CaTaNbFe3 in No. 139, at the lattice parameters of CaTaNbRu3; DFT-HSE06; net moment 1.08 μB/atom
K3NiO2 in No. 136; rSCAN; net moment 0.17 μB/atom
Ce4Pt3Au in Pmm2; DFT-HSE06; net moment 0.53 μB/atom
SRO in No. 74, (010)-plane biaxial strain: -2%; DFT-PBEsol; net moment 0.32 μB/atom; vs experiment: unstrained SrRuO3 (orthorhombic perovskite, Pnma): saturation moment per atom 0.28 μB
MnNi5Al4 in No. 123; DFT-r2SCAN; net moment 0.47 μB/atom
Li2NiBr5 in No. 8, (010)-plane biaxial strain: -0.8%; DFT-HSE06; net moment 0.00 μB/atom
Cu2BiMnSe4 in No. 121, at the lattice parameters of Cu2InMnSe4; DFT-r2SCAN; net moment 0.50 μB/atom
inverse Heusler Fe2CoGe, (110)-plane biaxial strain: +1%; WC; net moment 1.26 μB/atom; vs experiment: unstrained Fe2CoGe (F-43m): saturation moment per atom 1.35 μB (polycrystal, 5 K, SQUID magnetometry at 5 T)
Gd2CN2O2 in No. 164, (0001) biaxial strain, ε∥ = +1.6%, ε⊥ = 0; DFT-PBEsol; net moment 2.00 μB/atom
SrMg2NiF8 in No. 10, parallel spin configuration; DFT (LDA); net moment 0.17 μB/atom
AgCo in No. 123; WC; net moment 0.86 μB/atom
barium iron tantalate in No. 123, P4/mmm-ordered, unlike-pair fraction 67%; mBEEF (remark: not the ground state); net moment 0.50 μB/atom
MnPd2PtNi4 in No. 123; DFT-r2SCAN; net moment 1.02 μB/atom
CrFePt2 in No. 25; TM (remark: not the ground state; doubtful); net moment 0.50 μB/atom
Pd8Ni3Pt in P1, +0.8% uniaxial strain along [100]; DFT-HSE06; net moment 0.53 μB/atom
Sr2UMnO6 in Fm-3m; PBEsol+SOC (remark: doubtful); net moment 0.26 μB/atom
ZnCdMnNbO6 in P1, spins ferromagnetic; TASK; net moment 0.40 μB/atom
C4H24Cl2N8NiO8Te4 in No. 2; MGGAC; net moment 0.00 μB/atom
Mn2CuIn in F-43m; DFT-PBEsol; net moment 0.07 μB/atom
CrTi2HfN4 in No. 65, [010] axis strained uniaxially by +0.5%; DFT-PBEsol; net moment 0.12 μB/atom
Y4Rh2Co2BC in I4/mmm, -0.5% uniaxial strain along [001]; DFT-HSE06; net moment 0.26 μB/atom
Mn8CoNi3Al4 in P-43m; DFT-PBEsol (remark: doubtful); net moment 0.41 μB/atom
Mn2CoSn in No. 216, at a pressure of 15 GPa; DFT (LDA); net moment 0.75 μB/atom; vs experiment: Mn2CoSn (F-43m) at ambient pressure: saturation moment per atom 0.745 μB (polycrystal, 5 K, SQUID)
dicobalt boride in No. 140, (001) biaxial strain, ε∥ = +2.4%, ε⊥ = 0; DFT-r2SCAN; net moment 0.92 μB/atom; vs experiment: Co2B (I4/mcm): net moment 0.54 μB/atom (at a low temperature, by magnetometry, on a single crystal)
triuranium octoxide in No. 162, strained +3.6% in shear between [1-100] and [11-20]; DFT-PBEsol; net moment 0.18 μB/atom
CoNiAgAl3 in No. 99; SCAN; net moment 0.12 μB/atom
SrCr2NiF8 in No. 65; HISS; net moment 0.83 μB/atom
CuPbMg2O4 in Pmm2; r2SCAN+rVV10; net moment 0.12 μB/atom
MnPd2Au in No. 225; PBEsol+SOC; net moment 1.14 μB/atom
CoNi2Cd in No. 123; PBEsol+SOC; net moment 0.66 μB/atom
PtCo4Ni3 in No. 25, (010)-plane biaxial strain: +1%; DFT-HSE06 (remark: doubtful: the cells may be in different spin or electronic states, so their differences needn't come from the stated change); net moment 1.31 μB/atom
Rb3ErV2O8 in No. 164, (11-20) biaxial strain, ε∥ = +2.4%, ε⊥ = 0; TM (remark: not the ground state); net moment 0.21 μB/atom